Calculations on a two-dimensional crystal of AlGa₂Sb₃S₉ with hybrid DFT (HSE06) yield a calculated band gap of 1.50 eV.
Calculations on Ga5Al3N8 in Cm (Cm order with 58% unlike pairs) with HSE06@PBE yield a calculated band gap of 4.06 eV.
As measured, unstrained Si3N4 (cubic spinel, Fd-3m) has a band gap of 4.8 eV (powder, soft X-ray absorption and emission spectroscopy). Calculations on cubic Si₃N₄ (under biaxial strain of -0.75% in the (001) plane) with DFT-LDA yield a calculated band gap of 3.22 eV.
Experiment gives SiO2 (phase not stated) a band gap of 9.0 eV (indirect). With HSE06@PBE, we obtain for low cristobalite (SiO₂) a calculated band gap of 7.33 eV.
With rev-vdW-DF2, we obtain for BiSbS₃ in No. 71 (pressurized to 6 GPa) a calculated band gap of 0.00 eV.
Calculations on BiNbTe4 in Imma (+1% biaxial strain in the (010) plane, other dimensions held) with optB88-vdW yield a calculated band gap of 0.00 eV.
In the lab, SrTiO3 (perovskite, Pm-3m) shows a band gap of 3.25 eV (indirect). Calculations on strontium titanium oxide (SrTiO₃) in No. 160 with hybrid DFT (HSE06) yield a calculated band gap of 3.58 eV.
Experimentally, Ag2CrO4 (orthorhombic, Pnma) has a band gap of 1.74 eV (powder, UV-vis diffuse reflectance). With HSEsol, we obtain for silver chromium oxide (Ag₂CrO₄) in No. 63 a calculated band gap of 2.07 eV.
With PBEsol+D3(BJ), we obtain for In₂Al₄As₄BiP in No. 156 (pressurized to 6 GPa) a calculated band gap of 0.00 eV.
Calculations on intermetallic FeRh₂Pd in No. 99 with DFT (PBE) yield a calculated band gap of 0.00 eV.
Calculations on intermetallic MoAg in No. 123 with r2SCAN+rVV10 yield a calculated band gap of 0.00 eV.
With r2SCAN+rVV10, we obtain for yttrium scandium nitride (YSc₂N₃) in No. 164 a calculated band gap of 0.32 eV.
With PBE0@PBE, we obtain for ordered RbTa₀.₅Nb₀.₅O₃ in No. 6 a calculated band gap of 4.60 eV.
Calculations on In2GaSb2Bi in Imm2 (-4.5% uniaxial strain along [001], other dimensions held) with PBE+D3(BJ) yield a calculated band gap of 0.00 eV.
With DFT-LDA, we obtain for lanthanum lutetium aluminum oxide (LaLuAl₂O₆) in No. 121 a calculated band gap of 3.76 eV.
With SCAN, we obtain for intermetallic PtPb in No. 194 a calculated band gap of 0.00 eV.
With PBE0@PBE, we obtain for LaLuO2S in P3m1 (+0.75% biaxial strain in the (0001) plane) a calculated band gap of 4.71 eV.
Calculations on GeSi₄C₇ in No. 174 with PBE+D3(BJ) yield a calculated band gap of 0.29 eV.
In the lab, CaSnO3 (orthorhombic perovskite) at ambient pressure shows a band gap of 4.4 eV. Calculations on cubic perovskite CaSnO₃ (pressurized to 4 GPa) with GW (G0W0@PBE) yield a calculated band gap of 3.82 eV.
With DFT-LDA, we obtain for SnSi₅Ge₆ in No. 6 (uniaxial strain ∥ [100]: +1.6%) a calculated band gap of 0.20 eV.
Calculations on BaSr₂P₂O₈ in No. 166 (under biaxial strain of +4.5% in the (0001) plane) with HSE06@PBE yield a calculated band gap of 6.56 eV.
Calculations on scandium vanadium silicide (ScVSi₂) in No. 51 with DFT (r2SCAN) yield a calculated band gap of 0.00 eV.
Calculations on a two-dimensional crystal of ordered Sn₀.₅Ge₀.₅O (uniaxially strained by +2.4% along a shortest lattice vector) with WC yield a calculated band gap of 2.81 eV.
With LAK, we obtain for Ti2TaN3 in Immm a calculated band gap of 0.00 eV.